Calculated properties

PBE+D3(BJ) gives 1T-HfS2 (P-3m1) a Hill-averaged shear modulus G$_H$ of 28.34 GPa, a Young's modulus E in the Hill approximation of 68.51 GPa, an elastic stiffness constant C$_{11}$ of 144.1 GPa, an elastic stiffness constant C$_{12}$ of 26.02 GPa, an elastic stiffness constant C$_{13}$ of 8.04 GPa and an elastic stiffness constant C$_{33}$ of 43.24 GPa.
TPSS predicts that the (10-11) surface plane of trigonal tellurium (P3$_1$21) (8.4 Å thin film) has a calculated E$_g$ of 0.00 eV. Experimentally, bulk Te (P3221) has a band gap of 0.33 eV.
DFT (PBE) predicts that a neutral C vacancy (next to 6 Hf) in Hf3ZrC3N (Pmmm) (32-atom cell) has an avg. 1NN radial relaxation around the defect (+ outward, − inward) of 0.097 Å and a greatest distance moved by any host atom of 0.109 Å.
DFT (PBEsol) predicts that the (010) surface plane of orthorhombic Ga$_2$AlAs$_3$ (Imm2) (12.1 Å thin film) has a valence band maximum below the vacuum level of 5.12 eV.
HSE06@PBE gives monoclinic W$_2$SSe$_3$ (C2/m) a calculated E$_g$ of 1.24 eV.
rev-vdW-DF2 predicts that trigonal Hf$_3$Se$_5$S (P31m) has a formation energy per atom of -1.43 eV/atom.
DFT (PBE) predicts that orthorhombic Ta$_2$TiC$_3$ (Immm) has a density of electronic states g(E) within roughly 0.4 eV on either side of the Fermi level of 0.300 states/eV per atom.
DFT (PBEsol) gives the (11-20) surface plane of delafossite LaCuO$_2$ (R-3m) (5.7 Å thin film) an avg. NN distance r$_{NN}$ of 1.920 Å, a film thickness (nucleus to nucleus) of 3.623 Å and a separation of the closest pair of atoms of 1.790 Å.
PET-OMat-S (machine-learned potential) predicts that the (100) surface plane of tetragonal zirconium titanate (ZrTiO$_4$) (I-4m2) (3.9 Å thin film) has a specific surface energy of 0.57 J m⁻².
DFT (PBEsol) gives monoclinic CoPtAl$_2$ (P2$_1$) a density of electronic states g(E) within roughly 0.2 eV on either side of the Fermi level of 0.670 states/eV per atom, a spin polarization around the Fermi energy of -17.39 % and a maximum atom-resolved spin moment of 0.526 μ_B.
DFT (PBEsol) gives the $\mathrm{Hg_{Ga}}$ defect in cubic LiAg$_2$Ga (Fm-3m) (1 out of 8) an a-axis lattice constant of 6.285 Å, a ⟨d$_{NN}$⟩ (dopant site, 8-fold coordination) of 2.828 Å and an atomic volume change ΔΩ/Ω$_0$ of 1.788 %.
DFT (PBEsol) gives orthorhombic Fe$_3$Co (Pmma) (remark: doubtful) a density of electronic states g(E) within roughly 0.2 eV on either side of the Fermi level of 0.642 states/eV per atom and a spin polarization around the Fermi energy of 9.52 %.
DFT (PBEsol) gives Si3GeO8 (P3m1) (remark: doubtful: the cell and its end members may not have kept one structure) an energy of mixing ΔE$_{mix}$ (reference states: SiO$_2$ and GeO$_2$, both in space group P63/mmc) of 11.21 meV atom⁻¹.
DFT (PBEsol) gives the (100) surface plane of tetragonal bismuth oxyselenide (Bi$_2$O$_2$Se) (I4/mmm) (3.9 Å thin film) a valence band maximum below the vacuum level of 5.02 eV. In experiments on Bi2O2Se (I4/mmm), the ionisation energy is 5.1 eV (n-type, valence band level).
DFT (PBEsol) gives YSc2N3 (Immm) (remark: doubtful: it includes the strain energy of another functional's geometry) a formation energy per atom of -1.96 eV/atom.
hybrid DFT (HSE06) gives BiSbSTe2 (R3m) a calculated minimum direct band gap of 0.814 eV.